| Compound | Symmetry | Case | Method | Volume [Å³ per atom] | observed |
|---|---|---|---|---|---|
| 18R-ZnS | R3m | -1% uniaxial strain along [0001] | GGA-PBEsol | 19.1 | unstrained ZnS (16-layer polytype, P63mc): volume = 19.78 Å³/atom (diffraction) |
| Hf3TiO8 | Pmm2 | - | MACE-MPA-0+D3(BJ) (machine-learned potential) | 10.8 | - |
| PtSnS₂Se₂ | P3m1, no. 156 | - | r²SCAN+rVV10 | 22.4 | - |
| V₂MnCdO₆ | Pc, no. 7 | - | PBE+U | 10.9 | - |
| 4H-SiC | P63mc | +2% uniaxial strain along [11-20] | MACE-MPA-0 (machine-learned potential) | 10.7 | unstrained SiC (R3m): volume = 10.36 Å³/atom (diffraction) |
| BiNbLi₂O₆ | R3, no. 146 | ε_biax = -1.5% in the (0001) plane | GGA-PBEsol | 11.5 | - |
| Li₃TlH₈N₄ | I4̄, no. 82 | - | PET-MAD-S 1.6 (machine-learned potential) | 10.8 | - |
| KMgP | P4/nmm | - | r²SCAN | 24.9 | - |
| Ti₂CaPbO₆ | Cmcm, no. 63 | - | LAK | 12.0 | - |
| B₄NP₂As | Amm2, no. 38 | external pressure of 4 GPa | GGA-PBE | 10.6 | - |
| Mn₃SrO₇ | Pmmn, no. 59 | - | PBE+U | 13.8 | - |
| VZn2Al | P4/mmm | -1% biaxial strain in the (100) plane | PET-MAD-S 1.6 (machine-learned potential) | 13.5 | - |